Compound	Space group	Case	lab value	Functional	Remark	Result
HfZr<sub>7</sub>Si<sub>8</sub>	No. 8	-	-	PET-MAD-S 1.6 (machine-learned potential)	-	bulk modulus K 130 GPa
CaOCl	No. 12	-	-	rVV10	-	bulk modulus K 32 GPa
Sc<sub>3</sub>Ni<sub>7</sub>P<sub>4</sub>	No. 12	-	-	r2SCAN+rVV10	-	electronic density of states near the Fermi level (within about 0.4 eV) 0.574 states/eV per atom
La6BiSbO6	Cm	-	-	hybrid DFT (HSE06)	doubtful: it includes the strain energy of another functional's geometry	energy of mixing ΔE<sub>mix</sub> (reference states: La<sub>3</sub>BiO<sub>3</sub> and La<sub>3</sub>SbO<sub>3</sub>, both in space group C2/m) 0.397 meV/atom
KLi<sub>2</sub>As	No. 166	-	-	DFT (r2SCAN)	-	formation enthalpy -0.72 eV/atom
BaGeAs<sub>2</sub>O<sub>8</sub>	No. 12	neutral O vacancy (V<sub>O</sub>) (site 3 of 3), 36-site supercell, all Δμ = 0 relative to the elemental phases	-	r2SCAN+D3(BJ)	doubtful: it includes the strain energy of another functional's geometry	energy of formation 3.14 eV
KNaSr2Cl6	R3	Rb substituting for K, 1 in 4	-	DFT (PBEsol)	-	ΔE<sub>sub</sub> 0.04 eV
BaSrZnAl	R3m	(11-20) surface, 8.9 Å film	-	r2SCAN+SOC	-	vacuum work function 2.79 eV
stannite-type CZTSe	-	Hf atom occupying a Sn lattice site (Hf<sub>Sn</sub>), 1 in every 5 substituted	-	vdW-DF	doubtful: it includes the strain energy of another functional's geometry	ΔE<sub>sub</sub> -2.28 eV
BaZnIn	No. 12	neutral interstitial Zn (Zn<sub>i</sub>), 24-atom supercell	-	DFT (r2SCAN)	-	electronic density of states near the Fermi level (within about 0.4 eV) 0.555 states/eV per atom
ZnGa<sub>4</sub>As<sub>4</sub>S	No. 160	-	-	DFT (r2SCAN)	-	theoretical energy band gap 1.04 eV
cobalt(II) fluorosulfate	No. 147	freestanding sheet, thickness 1 layer	-	SOGGA	-	E<sub>vac</sub> − E<sub>VBM</sub> 5.83 eV
Pd6CuGa	P4/mmm	neutral N interstitial, 32-atom cell, from the pure elements	-	DFT (PBEsol)	-	energy of formation 1.82 eV
Pd<sub>8</sub>Cu<sub>2</sub>In	No. 12	-	-	DFT (PBEsol)	-	formation enthalpy -0.20 eV/atom
Zn<sub>5</sub>S<sub>3</sub>Te<sub>2</sub>	No. 160	Cl atom occupying a S lattice site (Cl<sub>S</sub>) (site 3 of 3), 1 in every 12 substituted	-	r2SCAN+D3(BJ)	-	ΔE<sub>sub</sub> 1.61 eV
Ni<sub>3</sub>Ag<sub>3</sub>Al<sub>2</sub>	No. 25	-	-	HSEsol	-	theoretical energy band gap 0.00 eV
YSeO<sub>3</sub>F	No. 14	Ga atom occupying a Se lattice site (Ga<sub>Se</sub>), 1 in every 4 substituted	-	vdW-DF-cx	-	total magnetization of the cell 1 μ_B; maximum local spin moment 0.265 μ_B
SnGe<sub>2</sub>SiSe<sub>7</sub>S	No. 1	-	-	hybrid DFT (HSE06)	-	formation enthalpy -0.39 eV/atom
FeZn2Ga6	P-62m	-	-	PET-OMat-S (machine-learned potential)	-	atomic volume 16.4 Å³ per atom
TaCo<sub>2</sub>NiSi<sub>5</sub>	No. 156	(11-20)-oriented surface, 3.8 Å thick film	-	DFT (r2SCAN)	doubtful: it includes the strain energy of another functional's geometry	specific surface energy 2.01 J m-2
Pb<sub>2</sub>SnSe<sub>3</sub>	No. 65	(0 1 0)-oriented surface, 9.1 Å thick film	-	DFT (r2SCAN)	-	average nearest-neighbor distance 2.956 Å; height difference between the highest and lowest nuclei in the film 5.977 Å; minimum atomic pair distance r<sub>min</sub> 2.885 Å
Au<sub>2</sub>BrI	No. 101	freestanding sheet, 2-layer	-	optB88-vdW	-	cleavage energy 0.35 J m-2
wurtz-stannite Ag<sub>2</sub>CdSiS<sub>4</sub>	-	Na atom occupying a Cd lattice site (Na<sub>Cd</sub>), 1 in every 4 substituted	undoped Ag2CdSiS4 (Pmn21): band gap 2.56 eV (powder, diffuse reflectance)	hybrid DFT (HSE06)	-	theoretical largest energy gap near the Fermi level 2.237 eV; theoretical energy gap between occupied and unoccupied states 0.000 eV
Ga2Al2NP3	Cm	(010) surface, 3.7 Å film	-	DFT (PBEsol)	-	specific surface energy 0.68 J m-2
Au<sub>2</sub>Zn<sub>3</sub>	No. 164	-	-	DFT (r2SCAN)	-	cell length a 4.302 Å; c 5.359 Å; density ρ 11.41 g/cm^3; average nearest-neighbor distance 2.568 Å; minimum atomic pair distance r<sub>min</sub> 2.550 Å
half-Heusler NaCdAs	-	-	-	DFT (PBEsol)	-	cell length a 6.508 Å; density ρ 5.068 g/cm^3; average nearest-neighbor distance 2.818 Å; mean bond length at the As site for 8-fold coordination 2.818 Å
Nb<sub>2</sub>Se	No. 129	-	-	DFT (LDA)	doubtful: it includes the strain energy of another functional's geometry	formation enthalpy -0.56 eV/atom
YbAl<sub>2</sub>Si<sub>2</sub>	No. 164	(11-20)-oriented surface, 16.5 Å thick film	-	DFT (PBEsol)	-	theoretical energy band gap 0.00 eV
WMoTe<sub>2</sub>SSe	-	freestanding sheet	-	rev-vdW-DF2	doubtful	E<sub>vac</sub> − E<sub>VBM</sub> 5.27 eV
SrZrPdTe<sub>3</sub>	No. 11	(0 1 0)-oriented surface, 8.2 Å thick film	-	PET-OMAD-S+D3(BJ) (machine-learned potential)	-	specific surface energy 1.08 J m-2
CsRb<sub>2</sub>MgBr<sub>5</sub>	No. 71	(1 0 0)-oriented surface, 10.5 Å thick film	-	DFT (PBEsol)	-	E<sub>vac</sub> − E<sub>VBM</sub> 5.24 eV
Hf3Si2	P4/mbm	(101) surface, 8.0 Å film	-	hybrid DFT (HSE06)	doubtful: it includes the strain energy of another functional's geometry	specific surface energy 2.52 J m-2